Simulation summary

* Sr3Ga2N4 (Pnna): r2SCAN meta-GGA volume 16.1 Å^3/atom
* Na₃Ge₃AsP₂ (R3m, #160): r2SCAN meta-GGA volume 22.6 Å^3/atom
* γ-PdCl₂: r²SCAN+rVV10 volume 21.7 Å^3/atom; vs measured: PdCl2 (Pnnm): volume 23.33 Å³/atom (diffraction)
* zinc-blende CuCl (F-43m): r²SCAN+rVV10 volume 18.9 Å^3/atom; vs measured: volume 19.90 Å³/atom (diffraction)
* KNaSO₄ (P3m1, #156): r2SCAN meta-GGA volume 13.7 Å^3/atom; vs measured: volume 13.96 Å³/atom (diffraction)
* Sr4I5F3 (P-62m): r2SCAN meta-GGA volume 29.7 Å^3/atom
* Sr₇Au₃ (P6₃mc, #186): r2SCAN meta-GGA volume 38.5 Å^3/atom; vs measured: volume 38.00 Å³/atom (diffraction)
* Cs₂KScI₆ (Fm-3m, #225): r²SCAN+rVV10 volume 46.0 Å^3/atom
* K₂Au (Pnma, #62): r2SCAN meta-GGA volume 38.1 Å^3/atom
* PbEuCl4 (P4/mmm): r²SCAN+rVV10 volume 27.7 Å^3/atom
* InAlO2 (Pbca): r2SCAN meta-GGA volume 15.3 Å^3/atom
* CuZn₂GaS₄ (I-4, #82): r2SCAN meta-GGA volume 19.1 Å^3/atom; vs measured: CuZn2GaS4 (I-42m): volume 19.03 Å³/atom (299 K, diffraction)
* LiGeBr₃ (R3c, #161): r²SCAN+rVV10 volume 27.6 Å^3/atom
* BeHCl (I212121): r2SCAN meta-GGA volume 15.1 Å^3/atom
* Ni₇Zn₉ (P4/mmm, #123): r2SCAN meta-GGA volume 11.8 Å^3/atom
* Tl₂Sn₂Se₃ (R-3m, #166): DFT (PBE) volume 30.7 Å^3/atom
* Ca₂HgGa (Fm-3m, #225): r2SCAN meta-GGA volume 25.5 Å^3/atom
* PmTl₆In (P4/mmm, #123): r2SCAN meta-GGA volume 28.5 Å^3/atom
* PNCl2 (Pnma): r²SCAN+D4 volume 23.2 Å^3/atom; vs measured: PNCl2 (P212121): volume 23.55 Å³/atom (diffraction)
* HfTiSi₄ (Amm2, #38): r2SCAN meta-GGA volume 15.2 Å^3/atom
* NaLa₅Ti₅O₁₈ (R3, #146): r2SCAN meta-GGA volume 12.1 Å^3/atom
* PbInNbS₂ (Amm2, #38): DFT (PBEsol) volume 22.1 Å^3/atom
* Cs₂TeI₂Cl₄ (C2/m, #12): r²SCAN+rVV10 volume 35.8 Å^3/atom
* TiO(SO₄) (Pnma, #62): r2SCAN meta-GGA volume 13.7 Å^3/atom; vs measured: volume 12.95 Å³/atom (298 K, diffraction)
* Tl3VO4 (P63): r2SCAN meta-GGA volume 21.5 Å^3/atom
* PtAuPbBi (P3m1, #156): r2SCAN meta-GGA volume 24.2 Å^3/atom
* VBe (P4/mmm, #123): r2SCAN meta-GGA volume 10.8 Å^3/atom
* orthorhombic KCdF3 (Pnma): r2SCAN meta-GGA volume 16.2 Å^3/atom; vs measured: volume 16.13 Å³/atom (diffraction)
* Ag₂BaSnTe₄ (I-42m, #121): r²SCAN+rVV10 volume 33.4 Å^3/atom
* WO₃ (Ima2, #46): r2SCAN meta-GGA volume 13.6 Å^3/atom; vs measured: WO3 (P21/c): volume 13.24 Å³/atom (diffraction)
* BaCl₄ (I4₁/amd, #141): r²SCAN+rVV10 volume 26.3 Å^3/atom
* ZrO(SO₄) (I-4m2, #119): DFT (PBEsol) volume 12.7 Å^3/atom